compound	space group	case	theory	remark	volume [Å³/atom]	measured
MgSn	P$\bar{6}$m2	-	HSE06	-	24.4	-
Pb2Zn2Se3Te	R3m	-	PET-OMAD-S (machine-learned potential)	-	30.7	-
K4H3F	I4/mmm	-	HSE06	-	21.7	-
MgBiO3	R-3	-2% biaxial strain in the (10-10) plane	LDA	-	13.1	-
rocksalt lutetium monoselenide	-	-	N12	doubtful: it relaxed to a cell whose proportions differ from the given one's by over 8%	21.6	volume = 21.67 Å³/atom (diffraction)
Sn$_4$GePb$_3$	Pmm2	-	r2SCAN+SOC	-	36.0	-
La$_2$Zn$_2$I	P$\bar{6}$m2	-	r2SCAN	-	28.6	-
WTi$_5$C$_6$	P$\bar{6}$m2	-	SevenNet-l3i5 (machine-learned potential)	-	10.5	-
CrRh$_3$	Pm$\bar{3}$m	-	rVV10	-	13.9	-
Cs$_2$ZnCl$_2$F$_3$	Cmmm	-	HSE03	-	23.8	-
NaHClBr	Cm	biaxial ε$_∥$ = -0.75%, (100) plane	PBEsol	-	25.5	-
CuPt-type In$_{0.5}$Al$_{0.5}$P	-	under uniaxial strain of -1% in the [0001] direction	MACE-MPA-0 (machine-learned potential)	-	23.4	-
ZnAsP	Cm	-	vdW-DF3-opt2	-	17.9	-
YAu2Mg2	I4/mmm	-	r2SCAN+SOC	-	21.2	-
In$_2$Te	Cmcm	biaxial ε$_∥$ = +1%, (100) plane	PBEsol	-	29.8	-
bismuth selenide (Bi$_2$Se$_3$)	R$\bar{3}$c	-	PET-OMAD-S (machine-learned potential)	-	30.6	Bi2Se3 (R-3m): volume = 28.38 Å³/atom (diffraction)
ordered YGa$_{0.5}$Al$_{0.5}$N$_2$	P3m1	-	PET-OMAD-S (machine-learned potential)	-	14.3	-
ZrPt$_3$S$_4$Se$_4$	P3m1	-	rVV10	-	21.8	-
Cd$_2$AgZn	P4mm	-	AM05	-	17.9	-
ordered Ba$_{0.5}$Sr$_{0.5}$AgGe$_3$	Amm2	-	r2SCAN+SOC	-	22.5	-
ZrNb$_2$CN$_2$	I4/mmm	-	r2SCAN	-	11.4	-
HfAu	P4/nmm	-	HSE06	-	19.4	-
Ti$_2$NSb	R3m	-	LDA	-	13.9	-
SiSTe	R-3m	+1.5% biaxial strain in the (0001) plane	rVV10	-	23.7	-
AgHg$_2$AlSe$_4$	I$\bar{4}$2m	-	SOGGA	-	26.1	-
Al$_5$Ge	Cmmm	-	MACE-MPA-0 (machine-learned potential)	-	16.8	-
HfPt$_2$Se$_5$Te	P3m1	-	r2SCAN+D3(BJ)	-	23.6	-
BaCu$_2$InS$_4$	I222	-	r2SCAN	-	22.3	-
In$_2$GaN$_3$	Imm2	-	r2SCAN	-	14.1	-
beryllium oxide (BeO)	I4/m	-	LDA	-	7.8	BeO (P63mc): volume = 6.90 Å³/atom (diffraction)
BaMg$_4$Ge$_3$	P4/mmm	-	vdW-DF-C09	-	23.3	-
Sr2MgAlIn2	Cm	+0.75% uniaxial strain along [010]	PET-OMAD-S (machine-learned potential)	-	28.0	-